DFT results

We ran r²SCAN on monoclinic Fe8Co2Ge (space group C2/m, monoclinic) and found that its volume is 11.8 Å³/atom. We ran r²SCAN+rVV10 on tetragonal Cs2K2Au (space group P4/mmm, tetragonal) and found that its volume is 68.1 Å³/atom. We ran the study of doping limits (r²SCAN+rVV10, against HSE06's band edges) on chalcopyrite CuAlS2 and found that its n-type doping limit below the conduction-band bottom is 1.47 eV, its p-type doping limit above the valence-band top is -0.29 eV and its lower doping limit is -0.29 eV. When a neutral vacant Th site (VTh) in orthorhombic ThRh2In2 (space group Cmc2_1, orthorhombic) is calculated with r²SCAN, the change of the net moment by a vacancy is 0.00 μB. Measurements on Al0.75Ga0.25N (alloy, wurtzite, P63mc) find a band gap of 5.25 eV (film, 300 K, deep-UV photoluminescence). We ran HSE06+D3 on GaAl3N4 (space group Pm) and found that its theoretical band gap is 5.15 eV. When the (1 0 2) surface plane of tetragonal TiPd2Al3 (space group P4/mmm, tetragonal) is calculated with r²SCAN, the work function is 4.33 eV. When a neutral Te vacancy in K2Pb2Te3 (space group C2/c) is calculated with r²SCAN+rVV10, the change of the net moment by a vacancy is 0.00 μB. When Ba3B2N4 (space group P212121) is calculated with HSE, the theoretical least direct gap is 3.77 eV, the theoretical band gap with spin-orbit coupling is 3.58 eV, the density is 4.69 g/cm³ and the energy above competing phases is -122 meV/atom.